In4N2PAs (P3m1, No. 156), neutral In vacancy (next to 3 N), 32-site supercell
functional: DFT-r2SCAN
mean outward shift of the defect site's first shell of neighbours: 0.281 Å
largest shift of a host atom: 0.377 Å

CuPd8Si2 (Immm, No. 71), (001) facet, thickness t = 5.7 Å
functional: TASK
density of states within about 0.2 eV of the Fermi level: 0.585 states/eV per atom

Pb3CdS4 (Pm-3m, No. 221)
functional: DFT-HSE06
remark: doubtful: it includes the strain energy of another functional's geometry
energy of formation: -0.51 eV per atom

GeSe (R-3m), sheet, 1 layer
functional: rVV10
remark: doubtful
ionization potential: 5.74 eV
experiment: GeSe (orthorhombic (GeS-type, Pnma)): ionisation energy = 5.47 eV (photoemission)

Zn2MgS2Se (Cm, No. 8), As incorporated on the S sublattice (next to 1 Mg and 3 Zn), 1-in-12 replacement
functional: DFT-r2SCAN
theoretical widest gap near the Fermi level: 1.847 eV
theoretical gap between filled and empty levels: 0.525 eV

Ti2Hf2GeSi7 (C2, No. 5), Zn incorporated on the Ge sublattice, 1-in-4 replacement
functional: DFT-PBEsol
density of states within about 0.4 eV of the Fermi level: 0.376 states/eV per atom

Nb5Ru (C2/m), Ta substituting for Nb (site 1 of 3), 1 in 20
functional: optB88-vdW
density of states within about 0.4 eV of the Fermi level: 0.804 states/eV per atom

Ti4VN4 (I4/m), (001) surface, 6.3 Å film
functional: DFT-PBEsol
work function: 3.07 eV

Al2InSc4N7 (R-3m, No. 166)
functional: DFT-HSE06
theoretical widest gap near the Fermi level: 1.831 eV
theoretical gap between filled and empty levels: 1.831 eV

InRh2Ta2 (I4/mmm, No. 139), (001) facet, thickness t = 8.4 Å
functional: DFT-r2SCAN
surface energy: 3.83 J/m²

GaCr2N (R3m, No. 160), (11-20) facet, thickness t = 5.7 Å
functional: PET-OMat-S (machine-learned potential)
surface energy: 1.72 J/m²

BaLi2GeO4 (I-42m, No. 121), (100) facet, thickness t = 5.4 Å
functional: r2SCAN+D3(BJ)-ATM
remark: doubtful: it includes the strain energy of another functional's geometry
surface energy: 0.92 J/m²

antifluorite sodium selenide (Fm-3m, No. 225)
functional: DFT-HSE06
theoretical widest gap near the Fermi level: 3.009 eV
theoretical gap between filled and empty levels: 3.009 eV

Pd4Fe (I4/m, No. 87)
functional: DFT-HSE06
theoretical band gap: 0.00 eV

Ga4InNAs4 (Cm, No. 8), (010) facet, thickness t = 3.9 Å
functional: HISS+SOC
electron affinity: 3.22 eV

CaSrGeO4 (Cmcm, No. 63)
functional: DFT-HSE06
mean distance from Sr to its 9 nearest neighbours: 2.610 Å

CuRh3 (I4/mmm, No. 139), (100) facet, thickness t = 7.5 Å
functional: DFT-PBEsol
work function: 5.13 eV

Mo3WTa (I4mm, No. 107)
functional: DFT-r2SCAN
density of states within about 0.4 eV of the Fermi level: 0.398 states/eV per atom

CuScO2, (11-20) surface slab, around 10 Å in thickness
functional: DFT-PBEsol
theoretical smallest direct gap: 2.292 eV

Ru4VGe3 (I4/mmm, No. 139), (100) facet, thickness t = 10.6 Å
functional: DFT-PBEsol
remark: doubtful
density of states within about 0.2 eV of the Fermi level: 0.433 states/eV per atom
spin polarisation near the Fermi level: 4.92 %

Al2CuRu (Fm-3m, No. 225), Ge incorporated on the Al sublattice, 1-in-16 replacement
functional: rev-vdW-DF2
density of states within about 0.4 eV of the Fermi level: 0.430 states/eV per atom

BaYCu2Ge2 (P-3m1), neutral Y vacancy, 24-atom cell, from the pure elements
functional: DFT-PBEsol
defect formation energy: 3.83 eV

Bi2PbSnO6 (R3)
functional: DFT-PBEsol
remark: doubtful: the cell is unstable against strain in DFT
bulk modulus: 84 GPa

In5GaAs5Sb (Cm), neutral As interstitial, 36-atom cell, from the pure elements
functional: BEEF-vdW
remark: doubtful: it includes the strain energy of another functional's geometry
defect formation energy: 2.50 eV